First-principles data

Compound, Space group, System, Method, Remark, Volume per atom [Å³/atom], observed
MgZnPI, Pm, 1 + 1 superlattice, PBEsol, -, 27.3, -
HfTiCN, #187, 4 + 4 superlattice, LDA, -, 10.5, -
WMoS4, #187, -, SevenNet-0+D3(BJ) (machine-learned potential), -, 17.2, -
MgSiO3 (magnesium metasilicate), #12, -, SevenNet-l3i5 (machine-learned potential), -, 9.4, MgSiO3 (Pbca): volume = 10.41 Å³/atom (diffraction)
Ga6As4BiSb, #115, 1 + 1 superlattice, PBE, -, 26.3, -
Au, I4/mmm, -, EAM (force field), -, 17.2, Au (Fm-3m): volume = 16.96 Å³/atom (diffraction)
CaH2, Fm-3m, -, PBEsol, -, 12.9, CaH2 (Pnma): volume = 11.98 Å³/atom (diffraction)
CsSnIClBr, #47, 3 + 3 superlattice, PBEsol, "doubtful: the k-mesh, or the interpolation on it, may be too coarse", 39.4, -
WS2 (tungsten disulfide), #194, -, PBE+D3(BJ), -, 17.4, volume = 17.68 Å³/atom (diffraction)
Zr2NiPtGe2, #115, 3 + 3 superlattice, PET-OMat-S (machine-learned potential), -, 18.5, -
LaTeCl, #62, -, MACE-MPA-0 (machine-learned potential), -, 28.7, -
KLiNb2O6, #146, -, SevenNet-l3i5 (machine-learned potential), -, 13.2, -
ZnHgS2, Pmn21, -, PET-MAD-S 1.6 (machine-learned potential), -, 22.6, -
TaNbCN, Pmm2, 2 + 2 superlattice, MACE-MPA-0 (machine-learned potential), -, 11.3, -
InAlAsP, #25, -, SevenNet-0 (machine-learned potential), -, 24.8, -
TiSnO4, Cmmm, 1 + 1 superlattice, PET-OMat-S (machine-learned potential), -, 11.7, -
InGaPAs, #115, 2 + 2 superlattice, PET-OMAD-S (machine-learned potential), -, 24.0, -
CsLuSe2, #166, -, SevenNet-l3i5 (machine-learned potential), -, 31.9, -
Ag2InSn, #10, 3 + 3 superlattice, PET-OMat-S (machine-learned potential), -, 22.2, -
GeC3, #115, -, PBEsol+D3, -, 8.5, -
ZrTiSe4, P-3m1, 1 + 1 superlattice, LDA, -, 22.0, ZrTiSe4 (P2/m): volume = 23.13 Å³/atom (diffraction)
SrSeO3 (strontium selenite), #11, -, PBEsol, -, 15.0, "volume = 15.29 Å³/atom (295 K, diffraction)"
CoNiSi4, #166, -, r2SCAN, -, 12.6, -
AgPt, #59, 4 + 4 superlattice, PET-OMAD-S (machine-learned potential), -, 15.7, -